Calculated properties

| Formula | Space group | Case | Method | Remark | Highest-frequency Γ mode without LO–TO splitting [cm-1] | measured |
|---|---|---|---|---|---|---|
| LuNbSi (lutetium niobium silicide) | P4/nmm, No. 129 | - | HISS | without LO-TO splitting | 334 | - |
| intermetallic Ti$_{4}$Cr | I4/m, No. 87 | (001) biaxial strain, ε = +3% | GGA-PBEsol | without LO-TO splitting | 235 | - |
| Br$_{2}$F$_{4}$GeRb$_{2}$ | I4/mmm, No. 139 | - | PET-MAD-S 1.6+D3(BJ) (machine-learned potential) | without LO-TO splitting | 587 | - |
| K$_{2}$MgS$_{4}$Si | I$\bar{4}$2m, No. 121 | - | AM05 | without LO-TO splitting | 505 | - |
| ReRhCoSi | F-43m | - | HSE | without LO-TO splitting | 241 | - |
| CrAs$_{2}$ (chromium arsenide) | C2/m, No. 12 | +4.5% axial strain along [001] at fixed cross-section | PET-OMat-S (machine-learned potential) | without LO-TO splitting | 315 | - |
| ScVO$_{4}$ (scandium vanadium oxide) | P2/c, No. 13 | -2.4% axial strain along [010] at fixed cross-section | GGA-PBEsol | without LO-TO splitting | 856 | unstrained ScVO4 (I41/a): highest zone-centre phonon 826.1 cm⁻¹ (powder, Raman) |
| LiCuGa2Se4 | I-42m | +1% uniaxial strain along [100] | PET-OMAD-S (machine-learned potential) | without LO-TO splitting | 386 | - |
| Sc2GaAl3N6 | P3m1 | - | r²SCAN | without LO-TO splitting | 791 | - |
| LaAl2Ge2 | P-3m1 | - | r²SCAN | without LO-TO splitting | 291 | - |
| PbCdSn$_{2}$Te$_{4}$ (lead cadmium tin telluride) | P2/m, No. 10 | - | r²SCAN | without LO-TO splitting | 116 | - |
| intermetallic NiBi$_{2}$ | C2/m, No. 12 | - | HSE | without LO-TO splitting | 207 | - |
| In$_{4}$PSb$_{3}$ | Cm, No. 8 | under uniaxial strain of -1% in the [001] direction | SevenNet-l3i5 (machine-learned potential) | without LO-TO splitting | 283 | - |
| Ga$_{5}$PSb$_{4}$ | Imm2, No. 44 | - | GGA-PBEsol | without LO-TO splitting | 339 | - |
| TiN (titanium nitride) | - | (111) biaxial strain, ε = -1% | LDA | without LO-TO splitting | 569 | - |
| ZrNbTa2Ge2 | P4mm | - | GGA-PBEsol | without LO-TO splitting | 265 | - |
| CdMg$_{2}$O$_{8}$Sn$_{2}$Zn | Imm2, No. 44 | - | GGA-PBEsol | without LO-TO splitting | 665 | - |
| Cu2ZnSnS4 | I-42m | +0.75% uniaxial strain along [100] | PET-OMat-S (machine-learned potential) | without LO-TO splitting | 326 | unstrained Cu2ZnSnS4 (I-4): highest zone-centre phonon 352 cm⁻¹ (single crystal, polarised Raman scattering) |
| intermetallic TiNb$_{5}$ | Cmmm, No. 65 | under 10 GPa | GGA-PBEsol | without LO-TO splitting | 242 | - |
| intermetallic YAg | P6$_{3}$/mmc, No. 194 | - | HSE | without LO-TO splitting | 137 | - |
| S$_{2}$Se$_{2}$TeZn$_{5}$ | R3m, No. 160 | under biaxial strain of +3% in the (10$\bar{1}$0) plane, other dimensions fixed | MACE-MPA-0 (machine-learned potential) | without LO-TO splitting | 276 | - |
| LiFeHf$_{2}$O$_{6}$ (lithium iron hafnium oxide) | R3, No. 146 | in the LiFeTi$_{2}$O$_{6}$ lattice | r²SCAN | without LO-TO splitting | 788 | - |
| AuBaNaSeTe | P2, No. 3 | under uniaxial strain of -1.6% in the [010] direction | GGA-PBEsol | without LO-TO splitting | 226 | - |
| intermetallic HfTi$_{2}$Ag$_{3}$ | P4/mmm, No. 123 | - | PET-OMat-S (machine-learned potential) | without LO-TO splitting | 200 | - |
| intermetallic ZrTa$_{2}$Rh$_{9}$ | P$\bar{3}$m1, No. 164 | under uniaxial strain of -2% in the [11$\bar{2}$0] direction | r²SCAN | without LO-TO splitting | 262 | - |
| Cs$_{2}$LiIrCl$_{6}$ (cesium lithium iridium chloride) | P$\bar{3}$m1, No. 164 | - | r²SCAN | without LO-TO splitting | 324 | - |
| intermetallic CaLi$_{2}$Zn$_{2}$ | I4/mmm, No. 139 | in the CaCu$_{2}$Zn$_{2}$ lattice | GGA-PBEsol | without LO-TO splitting | 452 | - |
| intermetallic Sr$_{2}$IrZn | Amm2, No. 38 | - | PET-MAD-S 1.6 (machine-learned potential) | without LO-TO splitting | 204 | - |
| LiSrP (lithium strontium phosphide) | P$\bar{6}$m2, No. 187 | - | LDA | without LO-TO splitting | 449 | - |
| HMgPRa | P3m1, No. 156 | (0001) biaxial strain, ε = -1% | r²SCAN+D3(BJ) | without LO-TO splitting | 1053 | - |
| FeVF$_{6}$ (iron vanadium fluoride) | Fm$\bar{3}$m, No. 225 | - | r²SCAN | not the ground state; doubtful: the cells may be in different spin or electronic states, so their differences needn't come from the stated change; without LO-TO splitting | 504 | - |
| GeSi$_{2}$VW$_{2}$ | Cmmm, No. 65 | - | GGA-PBEsol | without LO-TO splitting | 416 | - |